Calculations on cuprous ferrite (CuFeO$_2$) (space group P6$_3$/mmc, no. 194) (parallel spin alignment) with DFT-HSE06 yield a largest spin moment on one atom of 1.038 μB. In experiments on CuFeO2 (delafosite, R-3m), the ordered moment is 4.4 μB (for Fe).
With HSE12, we obtain for FeCo2PtN (space group P4/mmm) (+2% biaxial strain in the (001) plane) a largest spin moment on one atom of 3.385 μB.
Calculations on SrCuMn$_2$F$_8$ (strontium copper manganese fluoride) (space group Cmmm, no. 65) with DFT-PBEsol yield a largest spin moment on one atom of 4.333 μB.
Calculations on CaReF6 (space group R-3) (-2.4% uniaxial strain along [0001], other dimensions held) with DFT-HSE06 yield a largest spin moment on one atom of 2.698 μB and a median energy of the optical transitions of 13.70 eV.
Calculations on PdNiF6 (space group R-3) (spins parallel) with AM05 yield a largest spin moment on one atom of 1.524 μB.
With LDA+U, we obtain for manganese(II) selenide (MnSe) (space group P$\bar{3}$m1, no. 164) a largest spin moment on one atom of 4.319 μB.
With DFT-r2SCAN, we obtain for Nb$_2$RuIrO$_8$ (niobium ruthenium iridium oxide) (space group Imm2, no. 44) ((001) biaxial strain, ε = +1%) a largest spin moment on one atom of 0.726 μB, an energy relative to the unstrained cell of 2.465 meV/atom and a mean in-plane stress, positive in tension of 3.764 GPa.
Calculations on sodium hexafluoroiridate(IV) (Na$_2$IrF$_6$) (space group P$\bar{3}$1m, no. 162) (pressurized to 15 GPa) with MS-B86bl yield a largest spin moment on one atom of 0.716 μB.
Calculations on U$_2$N$_2$Te (space group P$\bar{3}$m1, no. 164) with HSE03 yield a largest spin moment on one atom of 1.999 μB.
Calculations on KFeO$_3$ (potassium iron oxide) (space group R$\bar{3}$, no. 148) with DFT-r2SCAN yield a largest spin moment on one atom of 2.512 μB.
Calculations on BaCoSe$_2$O$_8$ (space group R$\bar{3}$, no. 148) (++− spin pattern) with B1WC yield a largest spin moment on one atom of 2.685 μB and an energy relative to the parallel start of 1.854 meV per Co atom.
With DFT-PBEsol, we obtain for Mg$_5$CrNi$_2$O$_8$ (magnesium chromium nickel oxide) (space group P4/mmm, no. 123) (remark: doubtful: two programs disagree under PBEsol) a largest spin moment on one atom of 2.804 μB.
With DFT-r2SCAN, we obtain for Cs$_2$RuI$_6$ (cesium ruthenium iodide) (space group Fm$\bar{3}$m, no. 225) (using the Rb$_2$RuI$_6$ cell parameters) a largest spin moment on one atom of 1.445 μB.
With PBEsol+SOC, we obtain for elpasolite Cs$_2$NaTbCl$_6$ a largest spin moment on one atom of 5.719 μB and a largest orbital moment on one atom, in size of 1.338 μB.
Calculations on intermetallic Nb$_2$Co$_3$Pb (space group P6$_3$/mmc, no. 194) with DFT-PBE yield a largest spin moment on one atom of 0.000 μB.
Calculations on Ca$_2$FeCuO$_4$ (calcium iron copper oxide) (space group C2/m, no. 12) (pressurized to 4.5 GPa) with DFT-r2SCAN yield a largest spin moment on one atom of 3.126 μB.
With AK13, we obtain for CrGaB$_2$O$_6$ (space group R$\bar{3}$, no. 148) (+1.5% strain applied along the [0001] axis) a largest spin moment on one atom of 2.961 μB.
With DFT-HSE06, we obtain for CuV2O6 (space group P-1) (-1.6% biaxial strain in the (001) plane) a largest spin moment on one atom of 0.768 μB, an energy relative to the unstrained cell of 2.448 meV/atom and a mean in-plane stress, positive in tension of -1.820 GPa. Measurements on unstrained CuV2O6 (triclinic, P-1) find an ordered moment of 0.72 μB (for Cu, 0 K, powder neutron diffraction with NMR extrapolation).
With PBEsol+U, we obtain for Rb$_2$VF$_4$ (rubidium vanadium fluoride) (space group I4/mmm, no. 139) (parallel spin alignment) a largest spin moment on one atom of 2.229 μB.
With DFT-HSE06, we obtain for Ni$_2$MnTaO$_6$ (nickel manganese tantalum oxide) (space group R3, no. 146) a largest spin moment on one atom of 3.891 μB.
With HSEsol, we obtain for CaCr$_2$O$_5$ (calcium chromium oxide) (space group P2$_1$/m, no. 11) (remark: not the ground state) a largest spin moment on one atom of 1.688 μB.
Calculations on Ti$_3$VO$_8$ (titanium vanadium oxide) (space group Pm, no. 6) with DFT-PBEsol yield a largest spin moment on one atom of 0.863 μB.
Calculations on Na$_2$ScTiO$_4$ (sodium scandium titanium oxide) (space group P2/m, no. 10) ((001) in-plane biaxial strain of +2.4%, no out-of-plane cell relaxation) with TASK yield a largest spin moment on one atom of 0.912 μB.
Calculations on Mn2CoMg (space group F-43m) with M06-SX (remark: not the ground state) yield a largest spin moment on one atom of 4.222 μB.